Computed values

Formula, Space group, Functional, Heat of formation [eV atom⁻¹], experiment
BaMg2Au4, I4/mmm, r2SCAN, -0.6, -
RhNbP, Pnma, r2SCAN, -1.0, -
post-perovskite PtCaO3, -, HSE06, -1.6, -
manganese(III) chloride, Cc, r2SCAN+U, -1.2, -
Th2ScSiN5, Imma, r2SCAN, -1.7, -
defect chalcopyrite cadmium thiogallate, -, r2SCAN+rVV10, -0.8, -
octalithium stannate, R-3, r2SCAN+rVV10, -2.1, -
Be3Cu, Fm-3m, r2SCAN+rVV10, -0.1, -
ZnBaSbP, P4/nmm, r2SCAN+rVV10, -0.8, -
SnPb2BrF5, Cm, r2SCAN+rVV10, -2.3, -
cesium dithionate, P63mc, r2SCAN, -1.8, -
HgRaTeS, P63mc, vdW-DF-cx, -1.0, -
Ni2TiMgSb2, I-42d, r2SCAN+rVV10, -0.6, -
BiTl2Mg, P4/mmm, r2SCAN, 0.0, -
Li2TaSbO6, P-1, r2SCAN, -2.4, -
Zr3Te2, I4/mmm, r2SCAN+rVV10, -0.9, -
PbMgLi, P-62m, r2SCAN, -0.3, -
TaCuSrS4, I222, r2SCAN, -1.4, -
BaRu2Ge2, Fddd, r2SCAN, -0.5, -
Pd2BaLi6, P6/mmm, r2SCAN, -0.2, -
Ru2Y2I, P63/mmc, r2SCAN+rVV10, -0.6, -
Lu3SnC, Pm-3m, r2SCAN, -0.8, -
TiNbRu2, R-3m, PBEsol, -0.5, -
silver bromide, R-3m, vdW-DF-cx, -0.2, "AgBr (bromargyrite, Fm-3m): formation enthalpy -0.5203 eV/atom (298 K)"
phosphorus oxynitride, I212121, HSE06, -1.2, "PON (alloy, I-42d): formation enthalpy -371.7 kJ/mol (298 K, high-temperature solution calorimetry in sodium molybdate melt)"
germanium diiodide, Pnma, r2SCAN+rVV10, -0.3, GeI2 (P-3m1): formation enthalpy -92 kJ/mol (298 K)
RbAlSi2O6, C2221, PBEsol, -2.8, -
delta-MoN, P63mc, r2SCAN, -0.5, MoN (phase not stated): formation enthalpy -17 kcal/mol
ZrNaS2, P-3m1, r2SCAN, -1.7, -
PdCs2I4, P4/mmm, r2SCAN+rVV10, -1.1, -
Bi2AuCa2Na, P3m1, r2SCAN, -0.7, -
2H-WSe2, P63/mmc, rev-vdW-DF2, -0.6, "formation enthalpy -185.3 kJ/mol, or -0.6402 eV/atom (298 K)"